Crystal & Symmetry & System & Method & Remark & Result & observed \\
\hline
Ti$_4$Co$_7$Ge$_6$ & Im$\bar{3}$m & Co-site As (6-fold site), 1-in-14 replacement & WC & - & density of states within about 0.4 eV of the Fermi level 0.909 states/eV per atom; largest spin moment on one atom 0.000 μB & - \\
Y$_2$Mo$_2$O$_7$ pyrochlore & - & Mo-site Bi, 1-in-8 replacement & r2SCAN meta-GGA & - & lattice constant a 10.36 Å; mean distance from the doped site to its 6 nearest neighbours 2.323 Å; change in volume per atom 2.758 % & - \\
wurtzite CdS & P63mc & W substituting for Cd, 1 in 18 & r2SCAN meta-GGA & - & lattice constant a 4.152 Å; lattice constant c 6.765 Å; mean distance from the doped site to its 4 nearest neighbours 2.337 Å; change in volume per atom -0.585 % & - \\
(110)-oriented VCo$_4$Al$_5$ surface & P4/mmm & 4.0 Å slab & r²SCAN+rVV10 & - & density of states within about 0.2 eV of the Fermi level 0.828 states/eV per atom & - \\
Cu$_2$ZnSiSSe$_3$ & Cm & - & DFT (PBEsol) & - & hole mass (harmonic mean over directions) 0.267 m_e; shear modulus (Hill average) 31.82 GPa; Young's modulus (Hill average) 84.04 GPa; Poisson's ratio (Hill average) 0.321; longitudinal speed of sound in a polycrystal 4.854 km/s & - \\
NbCrN & P4/nmm & Nb-site vanadium, with 25% vanadium & DFT-LDA & - & density of states within about 0.4 eV of the Fermi level 0.465 states/eV per atom & - \\
NbW$_5$Mo$_2$ & I4/mmm & Nb-site Sc, 1-in-4 replacement & r2SCAN meta-GGA & - & substitution energy 0.9 eV & - \\
Ba2CdZnO2S2 & P3m1 & (11-20) surface, 8.2 Å film & HISS & - & ionization potential 5.5 eV & - \\
(100)-oriented RhCo$_2$Pt surface & I$\bar{4}$m2 & 3.7 Å slab & HSE06 hybrid DFT & - & density of states within about 0.2 eV of the Fermi level 0.308 states/eV per atom; spin polarisation near the Fermi level -15.52 %; largest spin moment on one atom 2.436 μB & - \\
Cs3TlGa2O6 & C2/m & - & SevenNet-0 (machine-learned potential) & - & formation energy -1.2 eV per atom & - \\
(0001)-oriented MgCrO$_3$ surface & R$\bar{3}$ & 9.1 Å slab & r2SCAN meta-GGA & - & mean distance to the nearest neighbour 1.893 Å; distance between the film's outermost nuclei 6.769 Å; shortest distance between two atoms 1.752 Å & - \\
BaRuIrGe2 & I-4m2 & (100) surface, 12.8 Å film & HSE06 hybrid DFT & doubtful: it includes the strain energy of another functional's geometry & surface energy 1.5 J/m² & - \\
LaZr$_8$ & I4/mmm & - & TASK & - & density of states within about 0.2 eV of the Fermi level 1.253 states/eV per atom & - \\
(010)-oriented CaPtSi surface & Pnma & 6.5 Å slab & HSE12 & doubtful: it includes the strain energy of another functional's geometry & surface energy 1.1 J/m² & - \\
(11$\bar{2}$0)-oriented Mg$_2$Pb$_3$S$_3$Se$_2$ surface & R3m & 4.0 Å slab & MS2 & - & electron affinity 2.9 eV & - \\
Ruddlesden-Popper strontium orthotitanate & I4/mmm & - & r2SCAN meta-GGA & - & volume 14 Å³ per atom & volume 13.58 Å³/atom (diffraction) \\